Simulation summary

We ran rev-vdW-DF2 on a neutral Zr vacancy (4-fold site) in HfZr2TiO8 [I-4] (24-atom cell, from the pure elements) (remark: doubtful: it includes the strain energy of another functional's geometry) and found that its formation energy is 15.7 eV.

We ran PBE on neutral interstitial N in ordered Ba0.75Sr0.25 [P6_3/mmc, hexagonal] (24-atom cell, Sr-rich) (remark: doubtful: it includes the strain energy of another functional's geometry) and found that its formation energy is -2.1 eV.

When TaNbCN [I-4m2, tetragonal] is calculated with LDA (remark: doubtful: it includes the strain energy of another functional's geometry), the mixing enthalpy with respect to P4/mmm Nb2CN and P4/mmm Ta2CN is -6.639 meV/atom.

We ran vdW-DF-cx+U on Mg substituting for Ga (next to 1 As and 3 Sb) in Ga2AlAs2Sb [P3m1] (1 in 8) (remark: doubtful) and found that its net spin magnetic moment per cell is 0.333 μB and its maximum site-projected spin moment is 0.039 μB.

We ran PET-MAD-S 1.6 (machine-learned potential) on Cs2NaAgF6 [I4/mmm, tetragonal] and found that its Debye temperature derived from elastic moduli is 260.7 K.

We ran PBE0@PBE on the (1 1 0) surface of cubic ZnTe (17.3 Å film) and found that its ionization potential is 6.0 eV. As measured, it has an ionisation energy of 5.76 eV ((110) face).

When the (0 0 1) surface of C49 HfSi2 [Cmcm, orthorhombic] (5.5 Å film) is calculated with PBE, the near-Fermi-level density of states (DOS, window half-width ≈ 0.2 eV) is 0.478 states/eV per atom.

When a sheet of InGa5Se3Te2S is calculated with PBEsol (remark: doubtful), the electron affinity χ is 3.9 eV.